{"compound": "tetragonal MgIr₂O₆", "space_group": "No. 136", "method": "MACE-MPA-0 (machine-learned potential)", "remark": "without LO-TO splitting", "maximum zone-center phonon frequency (no LO-TO splitting) [cm-1]": 650}
{"compound": "Lu4SnSiS2", "space_group": "I-4m2", "system": "on the lattice of Y4SnSiS2", "method": "GGA-PBEsol", "D(E) averaged from about 0.2 eV below to about 0.2 eV above E_F [states/eV per atom]": 0.215}
{"compound": "La2CI2", "space_group": "P-3m1", "method": "HSE06+D3(BJ)", "theoretical direct gap E_g,dir [eV]": 0.885, "harmonic mean of the directional hole effective masses [m0]": 1.496}
{"compound": "monoclinic Sr₂V₃O₈", "space_group": "No. 12", "method": "GGA-PBEsol", "D(E) averaged from about 0.4 eV below to about 0.4 eV above E_F [states/eV per atom]": 0.476, "spin polarization near the Fermi level [%]": 95.37, "highest spin magnetic moment among all atomic sites [Bohr magnetons]": 1.031}
{"compound": "RhNi3Al4", "space_group": "P4/mmm", "method": "GGA-PBEsol", "formation energy per atom [eV atom⁻¹]": -0.76}
{"compound": "rhombohedral In₂Al₅As₆Sb", "space_group": "No. 160", "method": "r2SCAN meta-GGA", "volume per atom [Å³ per atom]": 25.2}
{"compound": "trigonal Li₂MoF₆", "space_group": "No. 149", "method": "r2SCAN meta-GGA", "D(E) averaged from about 0.2 eV below to about 0.2 eV above E_F [states/eV per atom]": 0.861, "spin polarization near the Fermi level [%]": 100, "highest spin magnetic moment among all atomic sites [Bohr magnetons]": 1.746}
{"compound": "triclinic C₁₃H₁₆Ru", "space_group": "No. 2", "system": "P = 8 GPa", "method": "SCAN+rVV10", "theoretical E_gap [eV]": 3.37}
{"compound": "MgCu2Zn3Si2", "space_group": "P3m1", "method": "PET-OMat-S (machine-learned potential)", "isotropic shear modulus μ (Hill approximation) [GPa]": 12.17, "aggregate Young's modulus Y (VRH) [GPa]": 34.45, "elastic stiffness coefficient c11 [GPa]": 140.8, "elastic stiffness coefficient c12 [GPa]": 79.96, "elastic stiffness coefficient c13 [GPa]": 50.45, "elastic stiffness coefficient c33 [GPa]": 58.82}
{"compound": "rhombohedral Al₃BN₄", "space_group": "No. 160", "method": "CHGNet 0.3.0 (machine-learned potential)", "volume per atom [Å³ per atom]": 9.4}
{"compound": "wurtzite CdTe", "space_group": "P63mc", "system": "+2.4% shear strain between [11-20] and [1-100]", "method": "DFT-LDA", "harmonic mean of the directional hole effective masses [m0]": 0.162, "energy relative to the unstrained structure [meV/atom]": 0.786, "shearing stress [GPa]": 0.312, "lab value": "unstrained CdTe (zincblende, F-43m): hole mass 0.66 m_e"}
{"compound": "Y2Pt3Pd3", "space_group": "Pmmm", "method": "r2SCAN meta-GGA", "volume per atom [Å³ per atom]": 17.2}
{"compound": "tetragonal Nb₆Ga₂C", "space_group": "No. 139", "method": "PET-OMat-S (machine-learned potential)", "volume per atom [Å³ per atom]": 16.6}
{"compound": "orthorhombic FeAg₃F₇", "space_group": "No. 65", "system": "sheared by +3.6% between the [100] and [001] axes", "method": "LAK", "theoretical E_gap [eV]": 0.00}
{"compound": "cubic CsNa₂Bi", "space_group": "No. 225", "method": "r2SCAN meta-GGA", "volume per atom [Å³ per atom]": 34.5}
{"compound": "monoclinic C₂H₅O₃Re", "space_group": "No. 14", "method": "r2SCAN+D3(BJ)", "theoretical direct gap E_g,dir [eV]": 4.097}
{"compound": "beta-PbO₂", "space_group": "No. 136", "method": "MACE-MPA-0 (machine-learned potential)", "volume per atom [Å³ per atom]": 14.9, "lab value": "volume 13.87 Å³/atom (diffraction)"}
{"compound": "orthorhombic Mn₂HfTeO₈", "space_group": "No. 65", "system": "NM calculation", "method": "PBEsol+SOC", "E − E_FM (FM-initialized reference) [meV per Mn atom]": 1010}
{"compound": "tetragonal CoPtNi₂Si₄", "space_group": "No. 107", "system": "I4mm atomic arrangement with 20% mixed pairs", "method": "r2SCAN meta-GGA", "theoretical E_gap [eV]": 0.00}
{"compound": "tetragonal WMn₂In", "space_group": "No. 123", "method": "PBEsol+SOC", "D(E) averaged from about 0.2 eV below to about 0.2 eV above E_F [states/eV per atom]": 0.922, "highest spin magnetic moment among all atomic sites [Bohr magnetons]": 0.488, "maximum absolute site-resolved orbital moment m_orb [Bohr magnetons]": 0.022}
{"compound": "rhombohedral ZnInAsSe", "space_group": "No. 160", "system": "biaxial ε_∥ = +4.5%, (0001) plane", "method": "GGA-PBEsol", "remark": "doubtful: the gap is so narrow that the bands may be crossed or inverted", "theoretical direct gap E_g,dir [eV]": 0.093}
{"compound": "monoclinic Ti₃Co₂PtSi₃", "space_group": "No. 8", "system": "uniaxially strained by +2% along [001]", "method": "GGA-PBEsol", "volume per atom [Å³ per atom]": 14.6}
{"compound": "monoclinic Hf₃ZrNi₄Ga₂Sb₂", "space_group": "No. 5", "system": "uniaxially strained by -1.2% along [001]", "method": "HSE06 hybrid DFT", "volume per atom [Å³ per atom]": 17.5}
{"compound": "BaSnO3", "space_group": "P21/m", "method": "HSE06 hybrid DFT", "ρ_calc [g/cm3]": 4.765, "mean NN distance [angstrom]": 2.081, "a [angstrom]": 5.858, "unit-cell edge length b [angstrom]": 5.612, "lattice parameter c [angstrom]": 6.701, "conventional unit cell angle β [degrees]": 105.9, "lab value": "BaSnO3 (Pm-3m): density 7.24 g/cm³"}
{"compound": "L10 CoPt", "space_group": "No. 123", "system": "120° spiral magnetic order", "method": "DFT-LDA", "D(E) averaged from about 0.4 eV below to about 0.4 eV above E_F [states/eV per atom]": 1.931, "highest spin magnetic moment among all atomic sites [Bohr magnetons]": 1.089, "energy referenced to the solution from a parallel initial spin alignment [meV per Co atom]": 147.5, "lab value": "CoPt (P4/mmm): ordered moment 1.7 μB (for Co, on a powder)"}
{"compound": "orthorhombic Nb₃MoN₃", "space_group": "No. 71", "method": "WC", "remark": "doubtful: it includes the strain energy of another functional's geometry", "formation energy per atom [eV atom⁻¹]": -1.19}
{"compound": "tetragonal IrPtAg₂Al₄", "space_group": "No. 99", "system": "uniaxially strained by -1.5% along [100]", "method": "GGA-PBEsol", "volume per atom [Å³ per atom]": 14.9}
{"compound": "RuO4", "space_group": "C2/c", "system": "at 6 GPa", "method": "HSE06+D3", "theoretical E_gap [eV]": 3.48}
{"compound": "monoclinic CrTa₄VB₆", "space_group": "No. 10", "method": "r2SCAN meta-GGA", "bulk modulus B_0 [GPa]": 257}
{"compound": "Ti7Bi", "space_group": "I4/mmm", "system": "+3% biaxial strain in the (110) plane, other dimensions held", "method": "DFT-LDA", "remark": "doubtful: the average over energy may be far from the value at the Fermi level itself, and can even change the other way", "D(E) averaged from about 0.2 eV below to about 0.2 eV above E_F [states/eV per atom]": 1.420}
{"compound": "Ir3RhCo6", "space_group": "P3m1", "method": "MACE-MPA-0 (machine-learned potential)", "formation energy per atom [eV atom⁻¹]": 0.05}
{"compound": "monoclinic Pt₂Sn₃", "space_group": "No. 11", "method": "r2SCAN+rVV10", "D(E) averaged from about 0.2 eV below to about 0.2 eV above E_F [states/eV per atom]": 0.330}